DFT results

alpha-WB, -4.5% [001] uniaxial strain by DFT (LDA) -> calculated band gap E_g 0.0 eV [measured: unstrained WB (I41/amd): band gap 0 eV (a metal, no gap)]
trigonal MoReSTe3 (space group P3m1, trigonal) by rev-vdW-DF2 -> E_form -0.1 eV atom⁻¹
monoclinic ZrGeSiO6 (space group P2, monoclinic) by WC (remark: doubtful) -> orientationally averaged effective hole mass (harmonic average) 2.574 m₀
rhombohedral MgCdZn3S5 (space group R3m, rhombohedral) by PET-MAD-S 1.6 (machine-learned potential) -> cell volume per atom 21 Å³ per atom
tetragonal FePtPd2Ni4 (space group P4mm, tetragonal) by EAM (force field) -> cell volume per atom 12 Å³ per atom
6H-SiC (space group P63mc), +1.6% biaxial strain in the (0001) plane by mBJ -> calculated band gap E_g 2.9 eV [measured: unstrained SiC (6H, P63mc): band gap 2.86 eV (300 K)]
orthorhombic Co3Pt2Cu3Al8 (space group Pmm2, orthorhombic), +1.2% (001) biaxial strain by SevenNet-0 (machine-learned potential) -> E_strain 0.755 meV atom⁻¹, half-trace of the in-plane stress tensor (compression negative) 0.728 GPa
Cu2Ga2SSe3 (space group P3m1) by PBE+D3(BJ) -> E_form -0.2 eV atom⁻¹
cubic Pt3Zn (space group Pm-3m, cubic), keeping the Pt3Sn lattice by CHGNet 0.3.0 (machine-learned potential) -> bulk modulus B 164 GPa
tetragonal MgAl2ZrO6 (space group P4/mmm, tetragonal) by DFT-PBE (remark: doubtful: it includes the strain energy of another functional's geometry) -> E_form -2.7 eV atom⁻¹
orthorhombic In3GaPAs3 (space group Pmm2, orthorhombic), -2% (001) biaxial strain by DFT-PBEsol -> d_max from In to its first coordination shell 2.622 Å, out-of-plane strain normal to (001) 2.097 %
K3W4O12 (space group Im-3m), at 4 GPa by MACE-MPA-0 (machine-learned potential) -> cell volume per atom 13 Å³ per atom
MgF2 (space group Imma), started as Imma by PBE0 -> calculated band gap E_g 9.3 eV [measured: MgF2 (P42/mnm): band gap 12.0 eV]
monoclinic ordered Ga1.5Al0.5O3 (space group Cm, monoclinic), +3.6% [100] uniaxial strain by DFT-PBEsol -> E_strain 6.082 meV atom⁻¹, uniaxial tensile stress (negative in compression) 5.592 GPa
trigonal SnNbMoSe6 (space group P3m1, trigonal), at 4 GPa by SCAN -> density of states N(E) averaged over approximately E_F ± 0.2 eV 0.369 states/eV per atom
rhombohedral CsAuF2 (space group R-3m, rhombohedral) by DFT-PBE (remark: doubtful) -> orientationally averaged effective hole mass (harmonic average) 2.209 m₀
hexagonal ordered W0.25Mo0.75S2 (space group P-6m2, hexagonal) by rVV10 -> bulk modulus B 58 GPa
BaPtP (space group P213) by DFT-PBEsol -> density of states N(E) averaged over approximately E_F ± 0.4 eV 0.404 states/eV per atom
CdSe (space group Fm-3m) by rSCAN -> cell volume per atom 23 Å³ per atom [measured: CdSe (P63mc): volume 28.05 Å³/atom (diffraction)]
rhombohedral ScInAl2O6 (space group R32, rhombohedral), 100% unlike-species pairs, R32 ordering by DFT (LDA) (remark: doubtful: it includes the strain energy of another functional's geometry) -> E_form -3.1 eV atom⁻¹
rhombohedral CdGePSb (space group R3m, rhombohedral) by DFT-r2SCAN -> E_form 0.2 eV atom⁻¹
In2SeS (space group P-6m2) by HSE06@PBE -> calculated band gap E_g 1.2 eV
orthorhombic HFeSe2 (space group Pnnm, orthorhombic) by DFT-PBE -> cell volume per atom 14 Å³ per atom
trigonal ordered In0.25Ga0.75Te (space group P3m1, trigonal), +3% (0001) biaxial strain by PBE+D3(BJ) (remark: doubtful) -> density of states N(E) averaged over approximately E_F ± 0.2 eV 0.025 states/eV per atom